Simulation summary

At the DFT-PBEsol level, tetragonal Ag2Cd (space group I4/mmm) (biaxial ε∥ = +0.75%, (001) plane) shows a volume of 17.8 Å³/atom. According to MACE-MPA-0 (machine-learned potential), monoclinic Mo3W5N8 (space group C2/m) (uniaxial strain ε = +1.2% along [001]) has a volume of 10.0 Å³/atom. At the PET-OMat-S (machine-learned potential) level, monoclinic IrPtNi6Si8 (space group Pm) (biaxial ε∥ = +1.2%, (001) plane) shows a volume of 13.0 Å³/atom. According to PET-MAD-S 1.6+D3(BJ) (machine-learned potential), monoclinic Bi2Sb2STe5 (space group Pm) has a volume of 32.3 Å³/atom. According to DFT-PBE, In3AlB2N6 (space group P31m) has a volume of 11.6 Å³/atom. According to PET-MAD-S 1.6 (machine-learned potential), Cs2HgO2 (space group I4/mmm) has a volume of 28.5 Å³/atom. As measured, Cs2HgO2 (I4/mmm) has a volume of 27.46 Å³/atom (diffraction). According to DFT-r2SCAN, tetragonal Pb4SSe3 (space group P4/mmm) has a volume of 28.8 Å³/atom. At the DFT-PBEsol level, cubic Mo (space group Im-3m) (uniaxial strain ε = +1.2% along [111]) shows a volume of 15.4 Å³/atom. Experimentally, unstrained Mo (Im-3m) has a volume of 15.58 Å³/atom (diffraction). At the PET-OMAD-S (machine-learned potential) level, hexagonal Zn3GaPAs2 (space group P-6m2) shows a volume of 19.5 Å³/atom. At the revPBE level, rhombohedral Rb3Y2P3 (space group R-3m) shows a volume of 44.3 Å³/atom. At the DFT-PBE level, monoclinic Ti3VO8 (space group Cm) (biaxial ε∥ = -1%, (001) plane) shows a volume of 12.0 Å³/atom. At the DFT-PBEsol level, cubic Cr3Ga (space group Pm-3n) shows a volume of 11.7 Å³/atom. As measured, Cr3Ga (Pm-3n) has a volume of 12.58 Å³/atom (diffraction). According to DFT-PBEsol, hexagonal Li3Bi (space group P63/mmc) (uniaxial strain ε = +1.6% along [11-20]) has a volume of 20.8 Å³/atom. At the SevenNet-0 (machine-learned potential) level, orthorhombic MgZn2O3 (space group Cmc21) shows a volume of 12.4 Å³/atom. At the DFT-PBEsol level, monoclinic ZnN4H8Br2 (space group C2/m) shows a volume of 10.0 Å³/atom. According to GFN1-xTB (tight binding), monoclinic W4Se7Te (space group Cm) (uniaxial strain ε = +0.8% along [010]) has a volume of 19.0 Å³/atom.